{"compound": "PdZn₂K₃F₉", "space_group": "P-3m1", "method": "r²SCAN", "average electron effective mass [m_0]": 3.00}
{"compound": "FeBaGe₂", "space_group": "C2/m", "method": "r²SCAN", "Drude plasma energy ħΩ_p [eV]": 2.09, "root-mean-square Fermi velocity [×10⁵ m/s]": 3.03, "electrical resistivity times electron MFP [×10⁻¹⁶ Ω m²]": 36.5, "minimum plasma frequency [eV]": 1.62, "largest principal plasma frequency [eV]": 2.70, "ρλ product along the best axis [×10⁻¹⁶ Ω m²]": 21.0}
{"compound": "AlAuSr₂", "space_group": "P2₁/m", "method": "r²SCAN", "N(EF) [per eV per atom]": 0.64}
{"compound": "YPbKCl₆", "space_group": "P-31c", "method": "r2SCAN+rVV10", "n-type DOS effective mass [m_0]": 2.8, "300 K effective density of conduction-band states NC [cm⁻³]": 1.2e+20, "energy separation between the two lowest conduction bands [eV]": 0.00, "mh [m_0]": 13, "mdh* [m_0]": 16, "effective density of states at the valence band edge at 300 K [cm⁻³]": 1.7e+21}
{"compound": "C15H10CdO6", "space_group": "P2/c", "method": "r2SCAN+rVV10", "dNN(H–O) [Å]": 0.98, "dNN(H–C) [Å]": 1.08, "dNN(C–O) [Å]": 1.23, "shortest C–C bond length [Å]": 1.38, "dNN(Cd–O) [Å]": 2.22}
{"compound": "Ru₂EuP₂", "space_group": "I4/mmm", "method": "r²SCAN", "avg. Bader vol. (Eu) [Å3]": 19.0, "avg. Bader vol. (Ru) [Å3]": 16.4, "avg. Bader vol. (P) [Å3]": 17.7}
{"compound": "Ti₄Lu₂O₁₁", "space_group": "C2/c", "method": "HSE06", "calculated minimum vertical gap between the valence and conduction bands [eV]": 4.81, "calculated band gap including spin-orbit coupling [eV]": 4.77}
{"compound": "ScY₂Te", "space_group": "Amm2", "method": "r2SCAN+rVV10", "EFG Vzz (Sc) [×10²¹ V/m²]": 2.65, "η of the EFG at Sc": 0.32, "modulus of the scandium nuclear quadrupole coupling e²Qq/h [MHz]": 14.1, "position of the highest-frequency peak in the scandium NQR spectrum [MHz]": 2.99, "EFG Vzz (Te) [×10²¹ V/m²]": -8.03, "η of the EFG at Te": 0.09}
{"compound": "GaCrTaO6", "space_group": "P42nm", "method": "r2SCAN+U", "band-gap shift per unit pressure [meV/GPa]": 5.9, "calculated band gap volume deformation potential [eV]": -1.42, "calculated slope of the minimum direct gap vs. ln(V/V0) [eV]": -1.51, "logarithmic volume derivative of the magnetic moment": 0.79, "B [GPa]": 241}
{"compound": "ytterbium", "space_group": "P6₃/mmc", "method": "r²SCAN", "E_form [eV/atom]": 0.01}
{"compound": "AgLiSO₄", "space_group": "I-4", "method": "r²SCAN", "modulus of elasticity in shear [GPa]": 11.3, "Young's modulus [GPa]": 31.4, "negative ratio of transverse to axial strain": 0.39, "ρ_calc [g/cm3]": 3.60, "B [GPa]": 49.4, "universal anisotropy index A^U": 0.31}
{"compound": "Ir₅Ni₂Co₂", "space_group": "C2/m", "method": "r²SCAN", "C46 [GPa]": -9.3}
{"compound": "Li2TaNbOs2Si2", "space_group": "P-4m2", "method": "HSE06", "calculated minimum vertical gap between the valence and conduction bands [eV]": 2.18, "calculated band gap including spin-orbit coupling [eV]": 0.75, "calculated minimum direct band gap with spin-orbit coupling [eV]": 2.13}
{"compound": "In₄Ni₂MgY", "space_group": "Amm2", "method": "r²SCAN", "interband imaginary permittivity ε″ at 0.5 eV": 70, "interband imaginary permittivity ε″ at 0.75 eV": 44, "interband imaginary permittivity ε″ at 1 eV": 40, "interband imaginary permittivity ε″ at 1.25 eV": 23, "interband imaginary permittivity ε″ at 1.5 eV": 20, "interband imaginary permittivity ε″ at 2 eV": 21}
{"compound": "Ir₂Rh₇", "space_group": "P-31m", "method": "r²SCAN", "Drude plasma energy ħΩ_p [eV]": 7.87, "root-mean-square Fermi velocity [×10⁵ m/s]": 5.38, "electrical resistivity times electron MFP [×10⁻¹⁶ Ω m²]": 4.58, "minimum plasma frequency [eV]": 7.75, "largest principal plasma frequency [eV]": 7.93, "ρλ product along the best axis [×10⁻¹⁶ Ω m²]": 4.49}
{"compound": "Np₂PdKS₄", "space_group": "Cmcm", "method": "r²SCAN", "dNN(Pd–S) [Å]": 2.43, "dNN(Np–S) [Å]": 2.71, "dNN(K–S) [Å]": 3.13}
{"compound": "C₂₀H₂₈MnNa₂O₂₆", "space_group": "C2/m", "method": "r2SCAN+U+rVV10", "average electron effective mass [m_0]": 6.00}
{"compound": "Al₁₃Mg₃", "space_group": "Amm2", "method": "r²SCAN", "free-carrier plasma energy without interband screening [eV]": 9.07, "smallest principal Drude plasma energy ħω_p [eV]": 8.89, "lowest plasmon energy [eV]": 15.03, "LSPR quality factor −ε′/ε″ (λ = 633 nm)": 1.3, "solar absorptance at zero transmittance [%]": 11, "daylight transmission at 10 nm thickness [%]": 8}
{"compound": "MoRhPd4", "space_group": "P2/m", "method": "r²SCAN", "magnetic moment per atom [Bohr magnetons per atom]": 0.02}
{"compound": "OsBiSrO₆", "space_group": "P-31c", "method": "HSE06", "calculated band gap Eg [eV]": 0.00}
{"compound": "EuLiAsS₃", "space_group": "P2₁/c", "method": "HSE06", "calculated band gap Eg [eV]": 1.22, "experiment": "band gap = 2.0 eV"}
{"compound": "CrAgSrTe₃", "space_group": "P2₁/m", "method": "r2SCAN+rVV10", "separation of the two highest valence bands in the VBM spin channel [eV]": 0.13}
{"compound": "RuLa₃Ba", "space_group": "C2/m", "method": "r²SCAN", "free-carrier plasma energy without interband screening [eV]": 2.30, "smallest principal Drude plasma energy ħω_p [eV]": 1.99, "lowest plasmon energy [eV]": 9.20, "LSPR quality factor −ε′/ε″ (λ = 633 nm)": 0.14, "solar absorptance at zero transmittance [%]": 43, "daylight transmission at 10 nm thickness [%]": 30}
{"compound": "As₂Te₂S", "space_group": "P-1", "method": "r2SCAN+rVV10", "EFG Vzz (S) [×10²¹ V/m²]": -18.6, "η of the EFG at S": 0.58, "modulus of the sulfur nuclear quadrupole coupling e²Qq/h [MHz]": 31.2, "position of the highest-frequency peak in the sulfur NQR spectrum [MHz]": 16.5}
{"compound": "FeNi₂BiO₆", "space_group": "R3", "method": "r2SCAN+U shifted to the HSE06 gap", "ordinary refractive index at 589 nm": 2.69, "refractive index nc at 589 nm": 2.60}
{"compound": "LaCa₂GeS₄Cl₃", "space_group": "Cmc2₁", "method": "r²SCAN", "calculated minimum vertical gap between the valence and conduction bands [eV]": 3.04}
{"compound": "Fr₅Br₂Cl₃", "space_group": "C2/m", "method": "r2SCAN+rVV10", "E_form [eV/atom]": -2.08}
{"compound": "GaTlCl₅", "space_group": "P-1", "method": "r2SCAN+rVV10", "avg. Bader vol. (Tl) [Å3]": 25.8, "avg. Bader vol. (Ga) [Å3]": 10.9, "avg. Bader vol. (Cl) [Å3]": 32.1}
{"compound": "Pd₃RhB₂", "space_group": "C2/m", "method": "r²SCAN", "4d orbital population per Rh atom (occupied states)": 8.2, "EF-referenced center of mass of the occupied Rh 4d partial DOS [eV]": -3.29, "4d orbital population per Pd atom (occupied states)": 9.2, "EF-referenced center of mass of the occupied Pd 4d partial DOS [eV]": -3.49, "2p orbital population per B atom (occupied states)": 2.3, "EF-referenced center of mass of the occupied B 2p partial DOS [eV]": -4.79}
{"compound": "In₂Te₂S", "space_group": "I4₁md", "method": "r2SCAN+rVV10", "remark": "elastically unstable", "ρ_calc [g/cm3]": 4.32}
{"compound": "C8H18N3OP", "space_group": "P-1", "method": "r2SCAN+rVV10", "effective mass of electrons at an angle of 5° to the crystallographic c axis [m_0]": 1.2, "conduction-band effective mass at 27° from [1−10] [m_0]": 1.4, "conduction-band effective mass at 12° from [110] [m_0]": 5.3}
{"compound": "pyrochlore yttrium hafnate", "space_group": "Fd-3m", "method": "HSE06", "calculated minimum vertical gap between the valence and conduction bands [eV]": 4.80, "calculated band gap including spin-orbit coupling [eV]": 4.72, "calculated minimum direct band gap with spin-orbit coupling [eV]": 4.72}